We ran r2SCAN+rVV10 on TiSn2Pt2Se10 [P3m1] and found that its volume is 23.5 Å³/atom.

When Ga4B3P7 [R3] is calculated with PBEsol, the volume is 15.9 Å³/atom.

When SrHg4As2 [R-3m] (-0.8% uniaxial strain along [11-20]) is calculated with r²SCAN, the volume is 25.5 Å³/atom.

We ran r²SCAN on SnNiMn [F-43m] and found that its volume is 17.1 Å³/atom.

We ran SCAN on Ga2Al2PAs3 [P3m1] (+1% uniaxial strain along [0001]) and found that its volume is 22.4 Å³/atom.

We ran PBEsol on In7Cd [Fm-3m] and found that its volume is 25.1 Å³/atom.

When Ni2CoCuIn2 [P3m1] (+3% biaxial strain in the (0001) plane) is calculated with SevenNet-l3i5 (machine-learned potential), the volume is 14.7 Å³/atom.

When ZnTi2O4 [Fd-3m] (-1% biaxial strain in the (111) plane) is calculated with PET-MAD-S 1.6 (machine-learned potential), the volume is 10.7 Å³/atom.

When In2Bi3Sb [P-6m2] (-1.5% uniaxial strain along [0001]) is calculated with r²SCAN (remark: doubtful: the k-mesh, or the interpolation on it, may be too coarse), the volume is 30.2 Å³/atom.

When SrN6 [Fddd] is calculated with PBEsol, the volume is 14.7 Å³/atom.

We ran r2SCAN+D3(BJ) on GeBr4 [I-42m] (at 6 GPa) and found that its volume is 25.6 Å³/atom. Experimentally, GeBr4 (P21/c) at ambient pressure has a volume of 34.68 Å³/atom (93 K, diffraction).

We ran r²SCAN on Sc3O [R-3c] and found that its volume is 17.9 Å³/atom.

We ran rev-vdW-DF2 on MoLi2Te4 [I-42m] (at 3 GPa) and found that its volume is 27.5 Å³/atom.

When AlAgGeO4 [I-4] (+1.2% biaxial strain in the (001) plane) is calculated with r²SCAN, the volume is 14.4 Å³/atom.

We ran SOGGA on Bi2Hg3KRb2 [R-3m] and found that its volume is 33.9 Å³/atom.

When YSb2O4Cl [P4/mmm] is calculated with WC, the volume is 15.1 Å³/atom.

We ran PBEsol on IrErSi3 [I4mm] and found that its volume is 16.8 Å³/atom.

We ran r²SCAN on gamma-In4Au9 and found that its volume is 18.9 Å³/atom. Experiment gives it a volume of 18.34 Å³/atom (diffraction).

When AlInCaSe4 [I-4] is calculated with HSE06, the volume is 29.9 Å³/atom.

When LaLiO2 [P4/nmm] is calculated with HSE06, the volume is 14.4 Å³/atom.

We ran PBEsol on In4Sc5Ge [P4/mmm] and found that its volume is 20.9 Å³/atom.

We ran PET-MAD-S 1.6 (machine-learned potential) on ordered Ir2Te1.25S1.75 [P1] and found that its volume is 18.9 Å³/atom.

We ran PBEsol on Ba6SSe3Te2 [C2/m] (-1.6% biaxial strain in the (100) plane) and found that its volume is 35.9 Å³/atom.

We ran PBEsol on Tl5MgAu6Ba2 [Pm] and found that its volume is 24.8 Å³/atom.

When HfCu [Pm-3m] is calculated with PBEsol, the volume is 16.2 Å³/atom.

We ran SevenNet-l3i5+D3(BJ) (machine-learned potential) on ordered Cd0.5Hg0.25Zn0.25S [Pm] (+1.5% biaxial strain in the (001) plane) and found that its volume is 24.2 Å³/atom.

When ordered Pb2CdTe2.5Se0.5 [C2/m] is calculated with HSE06, the volume is 31.7 Å³/atom.

When Cs6GaBAs4 [C2] is calculated with HSE06, the volume is 43.2 Å³/atom.

We ran PET-OMat-S (machine-learned potential) on BiNbO4 [P-1] (-0.5% biaxial strain in the (010) plane) and found that its volume is 14.1 Å³/atom. Measurements on unstrained BiNbO4 (P-1) find a volume of 13.55 Å³/atom (diffraction).

When CoHoC [P4_2/mmc] (at 5 GPa) is calculated with r²SCAN, the volume is 14.5 Å³/atom.

We ran LDA on In3AlP3As [P3m1] and found that its volume is 24.5 Å³/atom.

We ran BEEF-vdW on Cu2AgCl4 [P-42m] (at 1 GPa) and found that its volume is 24.3 Å³/atom.